Calculated properties

When trigonal SnSrF6 (space group P312) (sheared by +5.4% between the [11-20] and [1-100] axes) is calculated with DFT (PBEsol) (remark: without LO-TO splitting), the top zone-centre optical mode is 570 1/cm.
We ran PET-MAD-S 1.6+D3(BJ) (machine-learned potential) on tetragonal ZnAt2 (space group P4_2/nmc) (remark: without LO-TO splitting) and found that its top zone-centre optical mode is 228 1/cm.
We ran DFT (PBEsol) on tetragonal K4H3F (space group I4/mmm) (at 6 gigapascals) (remark: without LO-TO splitting) and found that its top zone-centre optical mode is 811 1/cm.
When tetragonal PdNb (space group P4/mmm) is calculated with r2SCAN meta-GGA (remark: without LO-TO splitting), the top zone-centre optical mode is 200 1/cm.
When dhcp Pd (space group P6_3/mmc) (uniaxially strained by +1.6% along [11-20], zero transverse strain) is calculated with HSE06 hybrid DFT (remark: without LO-TO splitting), the top zone-centre optical mode is 217 1/cm.
We ran r2SCAN meta-GGA on MgZnIn (space group F-43m) (on the lattice of MgAuIn) (remark: without LO-TO splitting) and found that its top zone-centre optical mode is 193 1/cm.
When tetragonal ordered K0.5Na0.5MgBi (space group P4mm) is calculated with HSE06 hybrid DFT (remark: without LO-TO splitting), the top zone-centre optical mode is 258 1/cm.
We ran DFT-LDA on Pt3Al (space group Pm-3m) (remark: without LO-TO splitting) and found that its top zone-centre optical mode is 224 1/cm.
When rhombohedral LaSbO3 (space group R3m) is calculated with PET-OMAD-S (machine-learned potential) (remark: without LO-TO splitting), the top zone-centre optical mode is 644 1/cm.
When Pb2CaSbBr2Cl (space group P4/mmm) is calculated with HISS (remark: without LO-TO splitting), the top zone-centre optical mode is 201 1/cm.
We ran r2SCAN meta-GGA on high-temperature hexagonal Al2BaO4 (remark: without LO-TO splitting) and found that its top zone-centre optical mode is 970 1/cm.
We ran r2SCAN meta-GGA on tetragonal GaCu2Ag (space group P4/mmm) (lattice parameters set to RhCu2Ga values) (remark: doubtful: differences from other cells or methods may come from unequal k-meshes, smearings or other settings; without LO-TO splitting) and found that its top zone-centre optical mode is 253 1/cm.
When monoclinic ordered W0.5Mo0.5Ni (space group Pm) is calculated with EAM (force field) (remark: without LO-TO splitting), the top zone-centre optical mode is 258 1/cm.
We ran WC on In2AlGaTe4 (space group I-42m) (remark: without LO-TO splitting) and found that its top zone-centre optical mode is 322 1/cm.
We ran HSE06+D3(BJ) on LuBrI2 (space group P21/m) (remark: without LO-TO splitting) and found that its top zone-centre optical mode is 167 1/cm.
We ran r2SCAN meta-GGA on Co3Ge2 (space group R-3m) (remark: without LO-TO splitting) and found that its top zone-centre optical mode is 347 1/cm.
We ran DFT (PBEsol) on rhombohedral Ga2In5P5As2 (space group R3m) (remark: without LO-TO splitting) and found that its top zone-centre optical mode is 359 1/cm.
We ran DFT (PBEsol) on double perovskite LuNaCs2Br6 (remark: without LO-TO splitting) and found that its top zone-centre optical mode is 181 1/cm.
When cubic PtNi3N (space group Pm-3m) is calculated with optB88-vdW (remark: without LO-TO splitting), the top zone-centre optical mode is 433 1/cm.
We ran PET-OMAD-S (machine-learned potential) on BaMg2PtSi (space group I4mm) (remark: without LO-TO splitting) and found that its top zone-centre optical mode is 289 1/cm.
When tetragonal RhWV2 (space group P4/mmm) is calculated with HSE06 hybrid DFT (remark: without LO-TO splitting), the top zone-centre optical mode is 271 1/cm.
We ran HSEsol+SOC on rhombohedral ordered Ga0.75Al0.25N (space group R3m) (uniaxial strain ε = +1.6% along [11-20]) (remark: without LO-TO splitting) and found that its top zone-centre optical mode is 802 1/cm.
When rhombohedral Bi2Se3 (space group R-3c) is calculated with DFT (PBEsol) (remark: without LO-TO splitting), the top zone-centre optical mode is 171 1/cm. Experiment gives Bi2Se3 (rhombohedral, R-3m) a highest zone-centre phonon of 174 cm⁻¹ (Raman spectroscopy).
We ran PET-OMAD-S (machine-learned potential) on hexagonal Au2Nb (space group P6/mmm) (at 8 gigapascals) (remark: without LO-TO splitting) and found that its top zone-centre optical mode is 192 1/cm.